* BiCdO2Cl (space group P2_1/m, No. 11): DFT (PBEsol) cell volume per atom 18.7 A^3/atom [experiment: volume 18.65 Å³/atom (293 K, diffraction)]